Computed values

When Pb3S2Se (P-3m1) (+1.5% uniaxial strain along [0001], other dimensions held) is calculated with SevenNet-0 (machine-learned potential), the energy relative to the unstrained cell is 1.236 meV/atom and the uniaxial stress, positive in tension is 0.933 GPa.
When HgZnSn2O6 (R3) (+2.4% biaxial strain in the (0001) plane) is calculated with optB88-vdW (remark: doubtful: the gap is so narrow that the bands may be inverted), the hole mass (harmonic mean over directions) is 3.350 m_e.
When antifluorite K2O (Fm-3m) is calculated with PET-OMAD-S (machine-learned potential) (remark: without LO-TO splitting), the highest zone-center phonon frequency is 196 cm-1.
When AlPO4 (P21) (+3% biaxial strain in the (010) plane, other dimensions held) is calculated with DFT (PBE), the energy relative to the unstrained cell is 4.563 meV/atom and the mean in-plane stress, positive in tension is 1.582 GPa.
When GeBi2Sb2Se7 (P3m1) is calculated with rVV10, the formation energy is -0.31 eV/atom.
When Cd5Al3 (Amm2) (-1.5% biaxial strain in the (001) plane) is calculated with DFT (PBEsol), the lattice constant a is 5.107 Å, the lattice constant b is 5.594 Å and the shortest distance from Cd to its first shell of neighbours is 2.796 Å.
We ran EAM (force field) on Pt4Pd (R-3m) (+0.8% biaxial strain in the (0001) plane) and found that its energy relative to the unstrained cell is 2.034 meV/atom and its mean in-plane stress, positive in tension is 2.649 GPa.
When a two-dimensional crystal of SnGeSe2 (+0.8% uniaxial strain in its plane, at right angles to a shortest lattice vector) is calculated with CHGNet 0.3.0 (machine-learned potential) (remark: without LO-TO splitting), the highest zone-center phonon frequency is 169 cm-1.
When Ga3In3N4As2 (Cm) is calculated with DFT (PBE), the volume is 17.5 Å³/atom.
When InGaAlN3 (Cm) (-1% biaxial strain in the (001) plane) is calculated with PET-OMat-S (machine-learned potential), the energy relative to the unstrained cell is 2.345 meV/atom and the mean in-plane stress, positive in tension is -2.988 GPa.
We ran revPBE+D3(BJ) on AlN (Pa-3) (remark: doubtful: it includes the strain energy of another functional's geometry) and found that its energy relative to the wurtzite structure is 403.4 meV/atom.
We ran RPBE on CsLaSn2O6 (I-42m) (remark: doubtful: it includes the strain energy of another functional's geometry) and found that its formation energy is -1.71 eV/atom.
When Al0.5In0.5N (alloy, wurtzite, P63mc) is measured, the optical gap is 2.56 eV (film, sputtered on sapphire, degenerate n-type 10^20-10^21 cm-3, Burstein-Moss shifted). When InAlN2 (P3m1) is calculated with DFT (LDA), the calculated smallest direct gap is 1.070 eV.
We ran WC on Ni3Al4 (C2/m) and found that its density of states within about 0.2 eV of the Fermi level is 0.494 states/eV per atom.
When α-Ta2C (P-3m1) is calculated with DFT (PBEsol) (remark: without LO-TO splitting), the highest zone-center phonon frequency is 668 cm-1.
In experiments on BaCl2 (Fm-3m), the volume is 32.95 Å³/atom (diffraction). We ran PBE+D3(BJ) on cubic BaCl2 (Fm-3m) and found that its volume is 32.3 Å³/atom.
When Ca2Cl3Br (P3m1) is calculated with DFT (LDA), the calculated smallest direct gap is 4.857 eV.
When CdMnZnS3 (Imm2) (+1.5% biaxial strain in the (001) plane, other dimensions held) is calculated with DFT (PBEsol), the net magnetic moment is 0.00 μB/atom.
When HfTaO4 (P-4m2) is calculated with DFT (r2SCAN), the density of states within about 0.2 eV of the Fermi level is 0.695 states/eV per atom.
We ran PW91 on a sheet of YI3 (on the lattice of SbI3) and found that its electron affinity is 3.40 eV.
When SnSiGe2O8 (C2/m) (C2/m order with 33% unlike pairs) is calculated with DFT (LDA) (remark: doubtful: it includes the strain energy of another functional's geometry), the energy relative to the P-1 order is 28.92 meV/atom.
When Cd6PAs3 (R-3m) is calculated with DFT (LDA), the formation energy is 0.14 eV/atom.
We ran DFT (PBEsol) on Ge3Si (P3m1) (-1.2% biaxial strain in the (0001) plane) (remark: without LO-TO splitting) and found that its highest zone-center phonon frequency is 406 cm-1.
We ran DFT (PBE) on AgMnSi (F-43m) and found that its lowest optical phonon at the zone centre (negative if imaginary) is 182.5 cm⁻¹.